Simulation summary

DFT (r2SCAN) run on YScAs (P4/nmm, tetragonal) finished: mean density of states in a window of roughly ±0.2 eV centred on E_F = 0.733 states/eV per atom, intraband plasma frequency ω_p (isotropic average) = 2.943 eV, ω_p (basal plane) = 3.495 eV, intraband plasma frequency ω_p (E ∥ c) = 1.247 eV, orientationally averaged ρλ figure of merit = 18.81 10⁻¹⁶ Ω m², ρλ figure of merit for basal-plane transport = 13.49 10⁻¹⁶ Ω m²
DFT (r2SCAN) run on Hg4STe3 (R3m, rhombohedral), in the unit cell of Cd4STe3 finished: mean density of states in a window of roughly ±0.2 eV centred on E_F = 0.048 states/eV per atom
LDA (VWN) run on AlB2N3 (Cm, monoclinic) finished: calculated minimum direct energy gap = 3.216 eV
DFT (PBEsol) run on Ni2Zn2Ge (P-3m1) finished: cell volume per atom = 13.3 Å^3/atom
DFT (r2SCAN) run on MgZn3Te4 (Pmm2, orthorhombic) (remark: without LO-TO splitting) finished: highest-frequency Γ mode without LO–TO splitting = 271 cm⁻¹
DFT (r2SCAN) run on Ga5C3N (P63mc, hexagonal) finished: directional harmonic mean hole mass ⟨1/m_h*⟩⁻¹ = 0.458 mₑ
AM05+U run on Fr2Mn2BrCl5 (Amm2, orthorhombic), +1.6% uniaxial strain parallel to [100] (remark: not the ground state) finished: magnetic moment = 1.00 μB/atom
DFT (r2SCAN) run on stannite-type Cu2HgSnS4, (001) biaxial strain, ε = -0.75% finished: strain energy = 0.542 meV/atom, mean in-plane stress σ_∥ (positive = tensile) = -0.538 GPa
hybrid DFT (HSE06) run on BaHfSb2 (R-3m, rhombohedral) finished: bulk elastic modulus = 53 GPa
r²SCAN+D3(BJ) run on MgAgAl (Cmcm, orthorhombic) finished: mean density of states in a window of roughly ±0.2 eV centred on E_F = 0.272 states/eV per atom
DFT (PBEsol) run on TiHfCAs (P-6m2) finished: cell volume per atom = 14.2 Å^3/atom
DFT (PBEsol) run on RuAgZnSn (F-43m, cubic), in the unit cell of RuRhZnSn (remark: doubtful: differences from other cells or methods may come from unequal k-meshes, smearings or other settings; without LO-TO splitting) finished: highest-frequency Γ mode without LO–TO splitting = 207 cm⁻¹
TPSSh run on Ga2Al2N3P (Cmm2, orthorhombic), (001) biaxial strain, ε = +1.5% (remark: doubtful: the step to a band edge, which was taken from another method's bands, may not hold here) finished: calculated electronic band gap = 0.77 eV
DFT (r2SCAN) run on Sn4SSeTe2 (R3m, rhombohedral), in the unit cell of Pb4SSeTe2 (remark: without LO-TO splitting) finished: highest-frequency Γ mode without LO–TO splitting = 183 cm⁻¹
DFT (r2SCAN) run on ScAgZn2 (Fm-3m, cubic) finished: room-temperature resistivity = 22.2 uOhm cm
DFT (r2SCAN) run on Sr5Ca3N4Se (Cm) (remark: doubtful: the cell and its end members may not have kept one structure) finished: enthalpy of mixing ΔH_mix from the F-43m end members Ca8N4Se and Sr8N4Se = -15.39 meV/atom
hybrid DFT (HSE06) run on HfSiO4 (I-4m2) finished: calculated minimum direct energy gap = 6.358 eV
HSE12s run on Pt2CuZn (Cmmm, orthorhombic) finished: wavenumber of the lowest-lying optical phonon at the Brillouin zone centre (negative if imaginary) = 46.40 cm⁻¹
hybrid DFT (HSE06) run on ilmenite-type LiNbO3 finished: calculated electronic band gap = 5.61 eV [measured: LiNbO3 (ferroelectric, congruent, R3c): optical gap = 3.94 eV (UV-VIS absorption)]
hybrid DFT (HSE06) run on TiFeMo (Imma, orthorhombic) finished: cell volume per atom = 14.2 Å^3/atom
DFT (PBEsol) run on TaNbGaB (Cm, monoclinic) finished: speed of sound (longitudinal, polycrystalline) = 5.673 km s⁻¹, polycrystalline transverse sound velocity = 3.301 km s⁻¹, θ_D from elastic constants = 444.6 K
rev-vdW-DF2 run on BaZn2As2 (P4/mmm, tetragonal) finished: cell volume per atom = 23.1 Å^3/atom [measured: BaZn2As2 (Pnma): volume = 23.19 Å³/atom (diffraction)]
MS-B86bl run on ZrTi3N4O2 (Cm) (remark: doubtful: it includes the strain energy of another functional's geometry) finished: formation energy = -1.85 eV atom⁻¹
RPA@PBEsol run on MnCoNiZn (F-43m, cubic) (remark: doubtful: it includes the strain energy of another functional's geometry) finished: formation energy = -0.11 eV atom⁻¹